cubic HfAuCu₄ (F4̄3m, cubic)
functional: r²SCAN+SOC
density of states within about 0.2 eV of the Fermi level: 0.499 states/eV per atom

cubic LiScPtSi (F4̄3m, cubic), -1% biaxial strain in the (001) plane
functional: r2SCAN meta-GGA
density: 7.811 g/cm³
mean distance to the nearest neighbour: 2.668 Å
shortest distance from Si to its first shell of neighbours: 2.668 Å
longest distance from Si to its first shell of neighbours: 2.668 Å
strain normal to the (001) plane: 1.123 %

monoclinic ordered In₂Se₂.₅S₀.₅ (Cm, monoclinic), -2.4% uniaxial strain along [010]
functional: r²SCAN+D3(BJ)
volume: 25 Å³ per atom

cubic Mg₃NSb (Pm3̄m, cubic), at 4 GPa
functional: DFT (PBEsol)
remark: without LO-TO splitting
highest zone-center phonon: 497 cm⁻¹

orthorhombic Rb₃K₃Hg₃TeSe₂ (Imm2, orthorhombic)
functional: PBEsol+D3
remark: doubtful
hole mass (harmonic mean over directions): 0.647 m_e

cubic ordered Sn₀.₇₅Ge₀.₂₅Te (Pm3̄m, cubic)
functional: SCAN+rVV10
calculated band gap: 0.0 eV

monoclinic Cs₂SiGeH₆ (Pm, monoclinic)
functional: r2SCAN meta-GGA
volume: 22 Å³ per atom

orthorhombic iron monoboride (Cmcm, orthorhombic), +6.75% shear strain between [100] and [001]
functional: r2SCAN meta-GGA
lowest optical phonon at the zone centre (negative if imaginary): 216.6 cm⁻¹

trigonal Nb₂W₂TiC₅ (P3m1, trigonal)
functional: PET-OMat-S (machine-learned potential)
remark: without LO-TO splitting
highest zone-center phonon: 709 cm⁻¹

PtZn2Al (P63/mmc)
functional: DFT (PBEsol)
formation energy: -0.5 eV per atom

orthorhombic BaSrCaF₆ (Imm2, orthorhombic)
functional: GAM
calculated band gap: 6.7 eV

tetragonal ordered In₀.₈Ga₀.₂As (I4̄, tetragonal)
functional: r2SCAN meta-GGA
remark: doubtful: the gap is so narrow that the bands may be inverted
hole mass (harmonic mean over directions): 0.042 m_e

cubic Sr₂AlFeO₆ (Fm3̄m, cubic)
functional: PET-OMat-S (machine-learned potential)
remark: not the ground state
shear modulus (Hill average): 64.62 GPa
Young's modulus (Hill average): 158.8 GPa
highest zone-centre vibration of the computed cell: 556.6 cm⁻¹
Poisson's ratio (Hill average): 0.229
longitudinal speed of sound in a polycrystal: 6.017 km/s
transverse speed of sound in a polycrystal: 3.569 km/s

orthorhombic TiIrRhPt (Pmmm, orthorhombic), -3% uniaxial strain along [100]
functional: HSE06 hybrid DFT
calculated band gap: 0.0 eV

TaNb2N3 (P63/mmc)
functional: r2SCAN meta-GGA
formation energy: -1.3 eV per atom

HgAsP (Cm)
functional: optB88-vdW
calculated band gap: 0.4 eV

NaCl-type gallium telluride, +0.75% biaxial strain in the (001) plane
functional: r2SCAN meta-GGA
volume: 25 Å³ per atom
measured: unstrained GaTe (C2/m): volume = 29.94 Å³/atom (diffraction)

HgZn4SeTe4 (Cm), +1.5% biaxial strain in the (001) plane
functional: PET-OMAD-S (machine-learned potential)
remark: without LO-TO splitting
highest zone-center phonon: 203 cm⁻¹

monoclinic Zr₂TaSe₄Te₂ (C2/m, monoclinic)
functional: PET-OMAD-S (machine-learned potential)
volume: 25 Å³ per atom

tetragonal CaNiSi (P4/nmm, tetragonal)
functional: OFR2
density of states within about 0.2 eV of the Fermi level: 0.645 states/eV per atom

Hg2Cd3S2Te3 (R3m)
functional: PET-OMat-S (machine-learned potential)
remark: without LO-TO splitting
highest zone-center phonon: 254 cm⁻¹

rhombohedral RbLaIn₂Cl₆ (R3, rhombohedral), -0.8% biaxial strain in the (10-10) plane
functional: r2SCAN meta-GGA
calculated band gap: 3.7 eV

orthorhombic MgZr₃Pt₂PdAl₂ (Amm2, orthorhombic)
functional: HSE06 hybrid DFT
calculated band gap: 0.0 eV

tetragonal BiSO (I4/mmm, tetragonal)
functional: DFT (PBEsol)
remark: without LO-TO splitting
highest zone-center phonon: 506 cm⁻¹

orthorhombic LaNi₂PN (Cmcm, orthorhombic)
functional: DFT-LDA
calculated band gap: 0.0 eV

rhombohedral Ba₂ZrSnO₆ (R3̄, rhombohedral)
functional: SevenNet-0 (machine-learned potential)
remark: doubtful
energy of mixing from BaSnO3 and BaZrO3 in the R-3c structure: -30.12 meV/atom

tetragonal TiPtNiZn (I4̄m2, tetragonal), -2.25% uniaxial strain along [100], other dimensions held
functional: HSE06 hybrid DFT
remark: without LO-TO splitting
highest zone-center phonon: 291 cm⁻¹

orthorhombic V₂Pt (Fmmm, orthorhombic)
functional: DFT-LDA
density of states within about 0.2 eV of the Fermi level: 1.191 states/eV per atom
mean Fermi velocity: 2.860 10⁵ m/s

orthorhombic MnFeInGa (Pmmm, orthorhombic), -2% biaxial strain in the (010) plane
functional: optB88-vdW
volume: 15 Å³ per atom

orthorhombic LiRhF₄ (Cmmm, orthorhombic), +2.4% uniaxial strain along [010]
functional: PET-MAD-S 1.6 (machine-learned potential)
energy relative to the unstrained cell: 0.774 meV/atom
uniaxial stress, positive in tension: 0.873 GPa

rhombohedral Be₃CdZn₃Se₇ (R3m, rhombohedral)
functional: DFT (PBEsol)
elastic Debye temperature: 300.6 K

orthorhombic TiW₂C₂ (Immm, orthorhombic)
functional: r²SCAN+rVV10
calculated band gap: 0.0 eV